DFT results

r²SCAN+rVV10 run on wurtzite ZnS (P6₃mc, #186) finished: shear modulus of elasticity = 35 GPa, Young's modulus = 91 GPa [observed: shear modulus 33.3 GPa (single crystal), Young's modulus 87.3 GPa (single crystal)]